La2ScAlO6 [R3], neutral O self-interstitial (O_i), 30-atom cell
functional: HSE06 hybrid DFT
theoretical widest gap near the Fermi level: 5.541 eV
theoretical gap between filled and empty levels: 5.541 eV

Al7P4As3 [Cm], neutral Al vacancy (V_Al) (site 1 of 7), 42-atom cell
functional: r²SCAN+D3(BJ)-ATM
theoretical widest gap near the Fermi level: 0.976 eV
theoretical gap between filled and empty levels: 0.261 eV

8H-SiC
functional: LC-ωPBE
theoretical widest gap near the Fermi level: 7.596 eV
theoretical gap between filled and empty levels: 7.596 eV
measured: band gap = 2.8 eV (8-layer polytype, optical)

Rb2Sb2Al2O7 [P-3m1]
functional: GGA-PBEsol
theoretical widest gap near the Fermi level: 3.488 eV
theoretical gap between filled and empty levels: 3.488 eV

Cd5Se3Te2 [I-4m2], neutral Se vacancy (site 2 of 2), 30-atom cell
functional: GGA-PBEsol
theoretical widest gap near the Fermi level: 1.022 eV
theoretical gap between filled and empty levels: 1.022 eV
measured: CdSe0.6Te0.4 (hexagonal, P63mc): band gap = 1.55 eV (film, optical absorption)

ADP (H6PNO4) [I-42d]
functional: HSE06 hybrid DFT
theoretical widest gap near the Fermi level: 7.508 eV
theoretical gap between filled and empty levels: 7.508 eV
measured: optical gap = 6.8 eV (approximate one-photon absorption edge)

Y2CBr2 [R-3m], As substituting for C (As_C), 1 in 7
functional: rVV10
theoretical widest gap near the Fermi level: 0.865 eV
theoretical gap between filled and empty levels: 0.000 eV

Al6P5Sb [P3m1], Si substituting for P (Si_P) (site 5 of 5), 1 in 15
functional: HSE06 hybrid DFT
theoretical widest gap near the Fermi level: 0.418 eV
theoretical gap between filled and empty levels: 0.000 eV

LiHg2AlSe4 [I-4], Ag substituting for Hg (Ag_Hg) (site 1 of 2), 1 in 10
functional: AM05
theoretical widest gap near the Fermi level: 0.950 eV
theoretical gap between filled and empty levels: 0.000 eV

Mg2Zn3Se4Te [R3m]
functional: GGA-PBEsol
theoretical widest gap near the Fermi level: 0.506 eV
theoretical gap between filled and empty levels: 0.506 eV

LaY3O6 [R3]
functional: HSE06 hybrid DFT
theoretical widest gap near the Fermi level: 5.735 eV
theoretical gap between filled and empty levels: 5.735 eV

Cs2NaAsBr6 [Fm-3m]
functional: B3LYP
theoretical widest gap near the Fermi level: 3.616 eV
theoretical gap between filled and empty levels: 3.616 eV

Cs2CdNiF6 [Fm-3m]
functional: GW (G0W0 from r²SCAN)
remark: not the ground state
theoretical widest gap near the Fermi level: 5.690 eV
theoretical gap between filled and empty levels: 5.690 eV

stibnite Sb2S3 [Pnma], Se substituting for S (2-fold site), 1 in 24
functional: DD-r²SCANH
theoretical widest gap near the Fermi level: 1.887 eV
theoretical gap between filled and empty levels: 1.887 eV
measured: undoped Sb2S3 (orthorhombic, Pnma): band gap = 1.7 eV (300 K)

KNaEuNbO5 [P4/nmm], Ru substituting for Nb (Ru_Nb), 1 in 4
functional: HSE06 hybrid DFT
remark: doubtful: a missing or small moment may come from starting with too little spin, or none
theoretical widest gap near the Fermi level: 1.403 eV
theoretical gap between filled and empty levels: 0.466 eV
net spin moment of the cell: 25 μB

ordered inverse spinel Mg2TiO4
functional: r2SCAN meta-GGA
theoretical widest gap near the Fermi level: 3.968 eV
theoretical gap between filled and empty levels: 3.968 eV

CdZnSSe [Pm], neutral Se vacancy (V_Se) (site 1 of 4), 32-atom cell
functional: SOGGA
theoretical widest gap near the Fermi level: 1.199 eV
theoretical gap between filled and empty levels: 1.199 eV
measured: Cd0.5Zn0.5S0.5Se0.5 (wurtzite, P63mc): band gap = 2.43 eV (film, 300 K, optical transmission)

α-Ga2O3 [R-3c], As substituting for O (As_O), 1 in 24
functional: r2SCAN meta-GGA
theoretical widest gap near the Fermi level: 0.806 eV
theoretical gap between filled and empty levels: 0.806 eV
measured: undoped Ga2O3 (α, corundum, R-3c): band gap = 5.1 eV

In2AlAsSb2 [P3m1]
functional: HSE06 hybrid DFT
theoretical widest gap near the Fermi level: 0.369 eV
theoretical gap between filled and empty levels: 0.369 eV

Y2Sc5InN8 [R3m], neutral N vacancy (V_N) (site 6 of 8), 48-atom cell
functional: HSE06 hybrid DFT
theoretical widest gap near the Fermi level: 0.716 eV
theoretical gap between filled and empty levels: 0.000 eV

CsK3Au2Sb2 [Pm], neutral K vacancy (V_K) (site 2 of 3), 32-atom cell
functional: HSE06 hybrid DFT
theoretical widest gap near the Fermi level: 1.093 eV
theoretical gap between filled and empty levels: 0.074 eV
net spin moment of the cell: 1 μB
largest spin moment on one atom: 0.111 μB

Ga3Al5P6As2 [Pm]
functional: HSE06 hybrid DFT
theoretical widest gap near the Fermi level: 2.044 eV
theoretical gap between filled and empty levels: 2.044 eV

M-YTaO4 [C2/c], Pd substituting for Y (Pd_Y), 1 in 4
functional: DFT-LDA
remark: doubtful
theoretical widest gap near the Fermi level: 1.831 eV
measured: undoped YTaO4 (C2/c): band gap = 5.0 eV (transmittance)

perovskite YTiO3 [Pnma]
functional: HISS
remark: doubtful
theoretical widest gap near the Fermi level: 3.497 eV
measured: band gap = 0.6 eV (single crystal, 4 K, absorption onset)

Eu2SiS4 [P21/m], Lu substituting for Eu (site 2 of 2), 12.5% Lu
functional: HSE06 hybrid DFT
theoretical widest gap near the Fermi level: 0.976 eV
theoretical gap between filled and empty levels: 0.000 eV

Ba2LaRuO6 [R-3], neutral O vacancy (V_O), 30-atom cell
functional: HSE06 hybrid DFT
remark: not the ground state; doubtful
theoretical widest gap near the Fermi level: 0.370 eV

HfZr2Se6 [P-31m], Sn substituting for Zr, 1 in 6
functional: PBE0
theoretical widest gap near the Fermi level: 1.093 eV
theoretical gap between filled and empty levels: 1.093 eV

AgCu2PS4 [Pmn2_1], Ni substituting for Ag (Ni_Ag), 1 in 4
functional: GGA-PBEsol
remark: doubtful
theoretical widest gap near the Fermi level: 0.761 eV

ordered HfSe1.4Te0.6 [Cm], neutral Te self-interstitial (Te_i), 30-atom cell
functional: HSE06+D3(BJ)
theoretical widest gap near the Fermi level: 0.458 eV
theoretical gap between filled and empty levels: 0.458 eV

InGa7AsP7 [Pmm2], close pair
functional: SCAN0
theoretical widest gap near the Fermi level: 2.829 eV
theoretical gap between filled and empty levels: 2.829 eV

NaSr4B3N6 [Im-3m], neutral N vacancy (V_N), 28-atom cell
functional: r²SCAN+D3(BJ)-ATM
theoretical widest gap near the Fermi level: 2.645 eV
theoretical gap between filled and empty levels: 0.000 eV

SnSb2Te4 [R-3m], S substituting for Te (3-fold site), 1 in 16
functional: HSE06 hybrid DFT
theoretical widest gap near the Fermi level: 0.631 eV
theoretical gap between filled and empty levels: 0.631 eV